First-principles data

Crystal, Space group, Case, Functional, Calculated energy gap [eV], measured
C15 CaPt2, Fd-3m, -, r2SCAN+rVV10, 0.00, -
ordered Rb1.5KLi0.5Bi, R-3m, -, hybrid DFT (HSE06), 0.59, -
In4Hf2PbO12, P1, -, DFT (r2SCAN), 1.95, -
ordered HfSTe0.5Se0.5, Pmc2_1, -, rev-vdW-DF2, 0.00, -
dry ice (carbon dioxide), -, [110] axis strained uniaxially by +1.5%, HSE06+D3, 8.54, -
RbCO, I4/mmm, -, HSE03, 3.30, -
Co2Cu7Sn3, Imm2, -, DFT (r2SCAN), 0.00, -
Li2CdSiS4, I-42m, -, DFT (PBEsol), 2.58, Li2CdSiS4 (Pmn21): band gap 3.76 eV
tricalcium aluminate, I4/mmm, -, DFT (PBEsol), 2.56, -
Ru2PdNiSiGe3, Pm, -, hybrid DFT (HSE06), 0.00, -
C3H3N7O3, P-1, -, CAM-B3LYP, 7.49, -
ZnSnCl6, P-3, -, DFT (PBEsol), 1.13, -
Pb4GeS2Se3, R-3m, -, hybrid DFT (HSE06), 0.68, -
Ag5Au3, P2/m, -, DFT (PBEsol), 0.00, -
V2Ir3Zn, P4/mmm, at 4.5 GPa, DFT (r2SCAN), 0.00, -
Fe2B, I4/mcm, spins parallel, hybrid DFT (HSE06), 0.00, "Fe2B (I4/mcm): band gap 0 eV (a metal, no gap)"
Zr3TaC2N2, R-3m, "+2% biaxial strain in the (0001) plane, other dimensions held", DFT (r2SCAN), 0.00, -
Mg2AlSbN4, Pmn21, -, GW (G0W0 from PBEsol), 3.22, -
UCo4Sn, F-43m, +1% uniaxial strain along [111], r2SCAN+SOC, 0.00, -
RuSi2, Pnnm, lattice fixed to that of CoSi2, DFT (PBEsol), 0.00, -
Cd4SnSe2Te3, R-3m, -, DFT (r2SCAN), 0.00, -
aluminum monosulfide, I4/mmm, -, hybrid DFT (HSE06), 1.23, -
ordered CuGeS0.5Se1.5, Cmmm, lattice fixed to that of Sn2Ge2SSe3, HSE03, 0.00, -
dicobalt carbide, Pnnm, [100] axis strained uniaxially by -1.5%, r2SCAN-L, 0.00, -
Ti3W3C4, P3m1, -, HSE03, 0.00, -
HfPd, P4/nmm, "(110) biaxial strain, ε = -3%", hybrid DFT (HSE06), 0.00, -
Cd5SnS5Se, Pm, on the lattice of Pb5SnS5Se, hybrid DFT (HSE06), 1.42, -
beta-MgMoO4, C2/m, -, PBEsol0, 6.09, "optical gap 4.97 eV (the energy at which the edge's Urbach tails converge, from 100 to 500 K, by optical absorption, on a single crystal)"
cassiterite (stannic oxide), -, "(100) biaxial strain, ε = -1.5%", hybrid DFT (HSE06), 3.12, "unstrained SnO2 (P42/mnm): optical gap 3.63 eV (powder, diffuse reflectance)"
hexagonal LiO, P63/mmc, -, GW (G0W0 from PBE), 5.31, "optical gap 3.0 eV (powder, 295 K, UV/Vis diffuse reflectance)"
C10H14O4Pt, P-1, -, rVV10, 2.23, -
ordered ZrAuAl0.25Ga0.75, P-43m, [001] axis strained uniaxially by +3%, r2SCANh, 1.06, -